Calculated properties

Compound & Space group & System & Functional & Remark & Result & experiment \\
\hline
alpha-LiAlO2 & - & biaxial ε∥ = +1%, (11-20) plane & DFT-LDA & - & calculated min. direct gap 6.719 eV & - \\
AlSb & P4/mmm & - & DFT (PBE) & - & D(E) averaged from about 0.2 eV below to about 0.2 eV above EF 0.530 states/eV per atom; average electron speed at the Fermi level 12.97 10⁵ m/s & - \\
Ge3C & P-6m2 & - & DFT (PBE) & - & V/N 18.0 Å^3/atom & - \\
Pb3SSeTe & P3m1 & - & DFT-LDA & - & bulk modulus B0 59 GPa & - \\
Ge3Si11 & Imm2 & -1.5% strain applied along the [100] axis & Tersoff (force field) & - & V/N 20.4 Å^3/atom & - \\
GeSi5 & C2/m & -4.5% strain applied along the [010] axis & DFT-LDA & - & V/N 19.6 Å^3/atom & - \\
CsAg3O2 & P-3m1 & -0.8% biaxial strain in the (0001) plane & PET-OMat-S (machine-learned potential) & - & V/N 27.2 Å^3/atom & - \\
ScGa3N4 & Pm & - & mBJ & - & hole effective mass mh* harmonically averaged over directions 0.687 m₀ & - \\
CuSe & F-43m & - & DFT-LDA & - & D(E) averaged from about 0.2 eV below to about 0.2 eV above EF 0.776 states/eV per atom; average electron speed at the Fermi level 5.492 10⁵ m/s & - \\
SiO2 & Cc & - & Tersoff (force field) & - & V/N 15.8 Å^3/atom & volume 14.65 Å³/atom (diffraction) \\
Cs2FCl & R-3m & biaxial ε∥ = +2.4%, (0001) plane & SevenNet-0 (machine-learned potential) & - & V/N 36.4 Å^3/atom & - \\
Hf3Se5Te & - & sheet, ε = +1.6% along the shortest lattice translation, zero transverse strain & DFT (PBE) & - & ionisation energy 5.35 eV & - \\
HfTiCN & R3m & - & PET-MAD-S 1.6 (machine-learned potential) & - & heat of formation -1.57 eV per atom & - \\
RbLuTi2O6 & Amm2 & - & DFT (PBEsol) & - & hole effective mass mh* harmonically averaged over directions 1.606 m₀ & - \\
Ga2Al2As3Sb & Pm & - & GFN1-xTB (tight binding) & without LO-TO splitting & ω_max(Γ) 347 1/cm & - \\
KNb2VO7 & Pmc21 & - & PBE+U & - & net spin moment 0.18 μB/atom & - \\
Pb3Sn & P-4m2 & - & r2SCAN meta-GGA & - & heat of formation 0.15 eV per atom & - \\
tetragonal CsO2 & I4/mmm & - & PET-OMAD-S (machine-learned potential) & - & V/N 22.1 Å^3/atom & volume 24.55 Å³/atom (diffraction) \\
YGa2Al3N6 & Cm & - & PET-OMat-S (machine-learned potential) & - & lowest Γ-point phonon frequency excluding acoustic modes (imaginary reported as negative) 105.0 1/cm & - \\
VTiCN & P4/mmm & -1% strain applied along the [001] axis & DFT (PBEsol) & - & V/N 9.0 Å^3/atom & - \\
KNaNb2O6 & R3 & - & SCAN & - & average electron effective mass 0.83 m₀ & - \\
Li2MgMn3O8 & R-3m & +2.4% uniaxial strain along [0001], other dimensions held & DFT (PBEsol) & - & mean nearest-neighbor separation 1.915 Å; min. Mn–1NN distance 1.895 Å; distance from manganese to the furthest atom in its first coordination sphere 1.935 Å & - \\
MgAs2O6 & P42/mnm & - & PBE0@PBE & - & calculated electronic band gap 3.19 eV & - \\
TiTaNb5N7 & I4mm & at 4 GPa & PET-MAD-S 1.6 (machine-learned potential) & - & V/N 10.4 Å^3/atom & - \\
LaIn3 & Pm-3m & - & vdW-DF-cx & - & D(E) averaged from about 0.2 eV below to about 0.2 eV above EF 0.523 states/eV per atom; G_VRH 32.60 GPa; Young's modulus E in the Hill approximation 82.29 GPa; C11 95.25 GPa; C12 38.89 GPa; C44 35.92 GPa & - \\
ZnSn4S5 & I4/mmm & - & DFT (PBEsol) & - & V/N 23.0 Å^3/atom & - \\
ZrGeO4 & P-4m2 & - & DFT (PBE) & - & calculated electronic band gap 0.95 eV & - \\
Cd5SeTe4 & I4/mmm & at 4 GPa & revTPSS & - & D(E) averaged from about 0.2 eV below to about 0.2 eV above EF 0.376 states/eV per atom & - \\
P & - & sheet, strained -1.6% along both in-plane axes & DFT (PBE) & - & mean nearest-neighbor separation 2.206 Å; out-of-plane distance between the outermost atoms 2.117 Å; min. P–1NN distance 2.206 Å; distance from phosphorus to the furthest atom in its first coordination sphere 2.257 Å & - \\
Mo6CuPt & Pm-3 & - & MACE-MPA-0 (machine-learned potential) & - & G_VRH 81.65 GPa; Young's modulus E in the Hill approximation 224.4 GPa; C11 466.4 GPa; C12 212.1 GPa; C44 60.23 GPa; ν_VRH 0.374 & - \\
SbSI & Pnma & - & HSE06 hybrid DFT & - & calculated min. direct gap 2.289 eV & smallest direct gap 1.88 eV (paraelectric, along c, 298 K, E parallel to c, absorption edge) \\
Bi4MnGa7O18 & P2 & - & r2SCAN meta-GGA & - & net spin moment 0.13 μB/atom & - \\